Within DFT (LDA), rhombohedral ordered ZnGa₀.₅Al₁.₅O₄ (space group #166) is found to have a computed widest gap in the density of states around E_F of 3.689 eV and a computed energy gap between occupied and unoccupied states of 3.689 eV. tetragonal Ti-Ag compound Ti₂Ag (space group #139) was studied in LDA (VWN), where its mean density of states in a window of roughly ±0.2 eV centred on E_F equals 0.740 states/eV per atom and its Fermi velocity averaged over the Fermi surface equals 3.296 10⁵ m/s. PbBi (space group P4/mmm) was studied in PET-OMat-S (machine-learned potential), where its ΔH_f equals 0.05 eV/atom. Within PET-MAD-S 1.6 (machine-learned potential), cubic yttrium thorium nitride (Y₃ThN₄) (space group #221) is found to have a ΔH_f of -1.94 eV/atom. S on the N site (S(N)) in rhombohedral Zr₄C₃N (space group #166) (1 of 4 replaced) was studied in DFT-PBEsol, where its ΔE_sub equals 1.51 eV. The (110) face of tetragonal potassium zinc oxide (K₂Zn₆O₇) (space group #136) (slab thickness = 7.7 Å) was studied in DFT-r2SCAN, where its ionization potential (IP) equals 3.27 eV. Within PW91, a (001) thin film of yttrium aluminum arsenide (Y₂Al₃As₂) (ca. 14 Å thick, in the ordered crystal's own setting) is found to have a workfunction of 3.63 eV. Within DFT-PBE, rhombohedral GaAlSbBi(112̄0) (space group #160) (slab thickness = 4.5 Å) is found to have a computed smallest valence-to-conduction band gap at the same k-point of 1.253 eV. Pd (space group Fm-3m) was studied in DFT-PBE, where its V/N equals 15.3 Å^3/atom. As measured, it has a volume of 14.75 Å³/atom (diffraction). Within DFT-r2SCAN, Sb on the Te site (Sb(Te)) in monoclinic SnPb₃TeSe₃ (space group #8) (1 of 4 replaced) (remark: doubtful: it includes the strain energy of another functional's geometry) is found to have a ΔE_sub of 0.88 eV. Within DFT-PBEsol, the (10-10) surface of Zr3CN2 (space group P-3m1) (5.6 Å film) is found to have a surface formation energy of 2.97 J/m^2. monoclinic indium gallium selenide (InGa₂Se₃) (space group #8) was studied in PET-OMat-S+D3(BJ) (machine-learned potential), where its min. optical phonon freq. at Γ (imag. as negative) equals 37.47 cm^-1. Within DFT (LDA), trigonal Ga₃P₂Sb(112̄0) (space group #156) (slab thickness = 6.0 Å) is found to have a surface formation energy of 0.78 J/m^2. A neutral O vacancy (V(O)) (next to 3 Mg and 3 Zn) in rhombohedral ordered Mg₀.₇₅Zn₀.₂₅O (space group #166) (periodic cell with 32 atoms) was studied in DFT-PBEsol, where its computed widest gap in the density of states around E_F equals 2.046 eV and its computed energy gap between occupied and unoccupied states equals 2.046 eV. Within DFT-PBE, rhombohedral lanthanum iridium silver antimonide (La₂IrAgSb₂) (space group #160) is found to have a computed energy gap between occupied and unoccupied states of 0.000 eV. The (010) surface of PtPd3Ni2Si3 (space group Amm2) (10.6 Å film) was studied in DFT (LDA), where its mean density of states in a window of roughly ±0.2 eV centred on E_F equals 0.319 states/eV per atom. monoclinic ordered Mg₀.₄Zn₀.₆S₀.₈Se₀.₂ (space group #8) was studied in DFT-PBEsol, where its unit-cell parameter a equals 6.774 Å, its lattice constant b equals 3.911 Å and its lattice constant c equals 16.14 Å. Within DFT-PBE, cubic Au (space group #225) is found to have a mean density of states in a window of roughly ±0.2 eV centred on E_F of 0.284 states/eV per atom and a Fermi velocity averaged over the Fermi surface of 13.44 10⁵ m/s. Within DFT-PBEsol, Hg on the Au site (Hg(Au)) in orthorhombic gold beryllium antimonide (AuBeSb) (space group #36) (1 of 8 replaced) is found to have a unit-cell parameter a of 4.333 Å, a lattice constant b of 7.516 Å, a lattice constant c of 7.300 Å, a ⟨d⟩ from the doped site to its 6 NNs of 2.757 Å and a per-atom volume change ΔV/V_0 of 1.087 %. rhombohedral Y-Lu-Zn compound YLuZn₁₇ (space group #160) was studied in PET-OMat-S (machine-learned potential), where its V/N equals 16.0 Å^3/atom. monoclinic Ga₄Al₂SbPAs₄ (space group #5) was studied in DFT (LDA), where its electron effective mass m* equals 0.06 m_e. N-phase NaNbO₃(112̄0) (slab thickness = 8.2 Å) was studied in DFT-PBEsol, where its ionization potential (IP) equals 7.12 eV. Within Stillinger-Weber (force field), trigonal ZnHg₈S₃Te₆ (space group #157) is found to have a Hill-averaged shear modulus G_H of 17.10 GPa, a Young's modulus E in the Hill approximation of 46.13 GPa, a max. Γ phonon freq. (computed cell) of 323.3 cm^-1, a mixing energy relative to Hg₃STe₂ and Zn₃STe₂ in the P3m1 structure of 3.391 meV atom⁻¹, a Poisson's ratio (Voigt–Reuss–Hill average) of 0.349 and an aggregate compressional wave velocity V_P of 3.073 km s⁻¹. Within DFT-r2SCAN, tetragonal palladium platinum sulfide (PdPtS₂) (space group #98) is found to have a mass density of 8.094 g/cm^3, an average distance from each atom to its closest neighbor of 2.324 Å, a unit-cell parameter a of 4.942 Å, a lattice constant c of 12.29 Å, a mean separation ⟨d⟩ between platinum and its 4 closest neighbors of 2.322 Å and a mean separation ⟨d⟩ between palladium and its 4 closest neighbors of 2.330 Å. Neutral Rh on the Pb site (Rh(Pb)) (8-fold site) in shandite-type Rh₃Pb₂Se₂ (relative to the pure elements, supercell of 28 atoms) was studied in DFT-r2SCAN, where its formation energy equals 2.62 eV. orthorhombic ordered TiSe₀.₅S₀.₅(100) (space group #44) (slab thickness = 8.4 Å) was studied in DFT-r2SCAN, where its workfunction equals 3.77 eV. Within HSE06+D3(BJ), zinc blende ZnS(110) (space group #216) (slab thickness = 3.8 Å) is found to have an ionization potential (IP) of 6.76 eV. Experimentally, the (110) surface of ZnS (F-43m) has an ionisation energy of 7.5 eV ((110) face, photoemission). Within DFT (LDA), a free-standing 2D crystal of rhombohedral BN (1L) is found to have a hole conductivity effective mass (directional harmonic mean) of 0.617 m_e. V substituting for W in tetragonal WSi2 (space group I4/mmm) (under +2% of biaxial strain in the (001) plane, 1 in 9) was studied in DFT-PBEsol, where its unit-cell parameter a equals 3.266 Å, its lattice constant c equals 7.756 Å, its ⟨d⟩ from the doped site to its 10 NNs equals 2.606 Å and its per-atom volume change ΔV/V_0 equals -0.159 %. Within PW91, FeB-type YPt(010) (slab thickness = 9.0 Å) is found to have a workfunction of 3.12 eV. Within vdW-DF, orthorhombic ordered Hf₀.₂Zr₀.₈N (space group #71) is found to have a mean density of states in a window of roughly ±0.2 eV centred on E_F of 0.299 states/eV per atom. Neutral H in an interstitial position (Hᵢ) in layered LiNbO₂ (biaxially strained by +1% in the (0001) plane, cell of 32 atoms) was studied in DFT-PBE, where its maximum host-atom displacement Δr_max equals 0.122 Å.